DFT results

BN in P-6m2 (at 1.5 GPa) was studied in HSE06@PBE, where its calculated band gap equals 5.62 eV. When BN (P-6m2) at ambient pressure is measured, the optical gap is 6.04 eV (deep-UV cryogenic micro-photoluminescence of the exciton).

Fe$_{2}$OSe in P4/mmm was studied in HSE06 hybrid DFT (remark: not the ground state), where its calculated band gap equals 0.00 eV.

Within LAK, silica (SiO$_{2}$) in P1 is found to have a calculated band gap of 6.28 eV. In experiments on SiO2 (quartz, P3121), the band gap is 9.0 eV (approximate).

Within DFT (PBEsol), Hf$_{2}$TiC$_{2}$N in P3m1 is found to have a calculated band gap of 0.00 eV.

CoNiSi4 in C2/m was studied in r2SCAN meta-GGA, where its calculated band gap equals 0.00 eV.

Within HSE06@PBE, InGa3N4 in Cm (+1% biaxial strain in the (100) plane, other dimensions held) is found to have a calculated band gap of 1.84 eV. As measured, In0.25Ga0.75N (alloy, wurtzite, P63mc) has a band gap of 2.71 eV (film, spectroscopic ellipsometry).

Mg2SiO4 in P-3m1 (+1.5% biaxial strain in the (10-10) plane) was studied in DFT (PBE), where its calculated band gap equals 4.63 eV. Experiment gives unstrained Mg2SiO4 (forsterite, Pnma) a band gap of 7.8 eV.

Within PBE0@PBE, Li$_{3}$KGeO$_{4}$ in P$\bar{1}$ ((001) plane strained biaxially by -1%) is found to have a calculated band gap of 6.26 eV.